Calculated properties

Ni2FeCr3O8 (nickel iron chromium oxide) in R3m, rhombohedral / r2SCAN+U / largest local moment: 3.75 μB / magnetization: 0.32 T / energy advantage of parallel spin alignment over the best alternative arrangement: -97 meV per magnetic atom [experimental value: NiFe0.5Cr1.5O4 (alloy): saturation moment per atom 0.057 μB (per formula unit, saturation at 0 K, neutron diffraction)]
Au1 C2 Fe1 O6 in P-1, triclinic / r²SCAN / largest local moment: 3.90 μB / magnetization: 0.00 T / energy advantage of parallel spin alignment over the best alternative arrangement: -33 meV per magnetic atom
CaEu4N3 (calcium europium nitride) in R-3m, rhombohedral / r²SCAN (remark: the magnetic order is undecided) / largest local moment: 6.65 μB / magnetization: 1.89 T / absolute DOS spin polarization at EF: 88 % / energy advantage of parallel spin alignment over the best alternative arrangement: 1 meV per magnetic atom
Rb2MgCrF6 (rubidium magnesium chromium fluoride) in P4/mmm, tetragonal / r2SCAN+U / largest local moment: 3.17 μB / magnetization: 0.00 T / energy advantage of parallel spin alignment over the best alternative arrangement: -10 meV per magnetic atom
CrFe2SnGe2 (chromium iron tin germanide) in Cmmm, orthorhombic / r²SCAN / largest local moment: 2.24 μB / magnetization: 0.73 T / absolute DOS spin polarization at EF: 12 % / energy advantage of parallel spin alignment over the best alternative arrangement: 9 meV per magnetic atom
Ca2NiMnO6 (calcium nickel manganese oxide) in R3, rhombohedral / r2SCAN+U (remark: the magnetic order is undecided) / largest local moment: 2.63 μB / magnetization: 0.31 T / energy advantage of parallel spin alignment over the best alternative arrangement: 0.0 meV per magnetic atom
Ba4Mn3O10 (barium manganese oxide) in Cmce, orthorhombic / r2SCAN+U / largest local moment: 2.55 μB / magnetization: 0.00 T / energy advantage of parallel spin alignment over the best alternative arrangement: -20 meV per magnetic atom [experimental value: ordered moment 2.23 μB (orthorhombic, zigzag chains of face-sharing trimers, powder, for Mn, neutron diffraction)]
I1 Na1 Tc2 Te2 in Imm2, orthorhombic / r2SCAN+rVV10 / largest local moment: 3.06 μB / magnetization: 0.00 T / energy advantage of parallel spin alignment over the best alternative arrangement: -431 meV per magnetic atom
Fe2WO6 (iron tungsten oxide) in P42/mnm, tetragonal / GGA-PBE / largest local moment: 3.53 μB / magnetization: 0.00 T / energy advantage of parallel spin alignment over the best alternative arrangement: -275 meV per magnetic atom
TaCo2IrH (tantalum cobalt iridium hydride) in Pmma, orthorhombic / r²SCAN / largest local moment: 0.67 μB / magnetization: 0.21 T / absolute DOS spin polarization at EF: 82 % / energy advantage of parallel spin alignment over the best alternative arrangement: 18.9 meV per magnetic atom
As2 Fe1 H1 O7 in P1, triclinic / r2SCAN+U / largest local moment: 3.99 μB / magnetization: 0.00 T / energy advantage of parallel spin alignment over the best alternative arrangement: -19 meV per magnetic atom
BaVS3 (barium vanadium sulfide) in P4/mmm, tetragonal / r²SCAN / largest local moment: 1.06 μB / magnetization: 0.00 T / absolute DOS spin polarization at EF: 0.0 % / energy advantage of parallel spin alignment over the best alternative arrangement: -15 meV per magnetic atom
As2 Rh3 Te1 Ti3 in Imm2, orthorhombic / r²SCAN / largest local moment: 0.44 μB / magnetization: 0.07 T / absolute DOS spin polarization at EF: 98 % / energy advantage of parallel spin alignment over the best alternative arrangement: 5 meV per magnetic atom
GdCrS3 (gadolinium chromium sulfide) in Cmcm, orthorhombic / GGA-PBE / largest local moment: 6.86 μB / magnetization: 0.50 T / energy advantage of parallel spin alignment over the best alternative arrangement: -7 meV per magnetic atom
EuIrGe2 in Cmcm / r²SCAN / largest local moment: 6.74 μB / magnetization: 0.00 T / absolute DOS spin polarization at EF: 0.0 % / energy advantage of parallel spin alignment over the best alternative arrangement: -10 meV per magnetic atom
KFeF4 in R-3m / r²SCAN / largest local moment: 4.00 μB / magnetization: 0.21 T / energy advantage of parallel spin alignment over the best alternative arrangement: -115.5 meV per magnetic atom